Computed values

compound  space group  case  method  remark  V/N [A^3/atom]  measured
Cu3Pt  P4/nmm  +1.2% (001) biaxial strain  DFT-r2SCAN  -  12.5  -
CuKCs4O2Se  P4/mmm  -  DFT-r2SCAN  -  34.6  -
orthorhombic CoMnSi  -  uniaxial [010] strain of -2%  DFT-PBEsol  -  11.4  unstrained CoMnSi (Pnma): volume = 12.34 Å³/atom (diffraction)
carbon disulfide (CS2)  Pa-3  -1.6% (001) biaxial strain  HSE06+D3  -  30.2  -
Li4HF3  Pm-3m  uniaxial [111] strain of -1.5%  DFT-HSE06  -  8.0  -
Mg3Ga2NiLu3  P-62m  -  DFT-PBEsol  -  20.1  -
Al4NiCuRh6  I4/mmm  -2.4% (001) biaxial strain  PET-OMat-S (machine-learned potential)  -  13.1  -
Ni2RhIr7  P3m1  uniaxial [0001] strain of -1.5%  DFT-r2SCAN  -  13.5  -
Pt4Co2Cu2Fe  Cm  -  DFT-r2SCAN  -  13.4  -
Al2Se3S2  Cm  -  DFT-r2SCAN  -  23.8  -
Sc3As2S  P63/mmc  -  DFT-r2SCAN  -  19.9  -
GaCo2Hf  Pm-3m  -  DFT (LDA)  doubtful  12.9  -
HfLu2SrO6  R-3  +2% (0001) biaxial strain  DFT-PBEsol  -  15.1  -
SnTe3  P4/nmm  P4/nmm starting geometry  DFT (LDA)  -  30.8  -
cubic potassium hexachlororhenate  -  uniaxial [001] strain of +3%  DFT-r2SCAN  not the ground state  26.9  unstrained K2ReCl6 (Fm-3m): volume = 26.64 Å³/atom (diffraction)
Co2Rh  Fd-3m  -  DFT (LDA)  -  11.5  -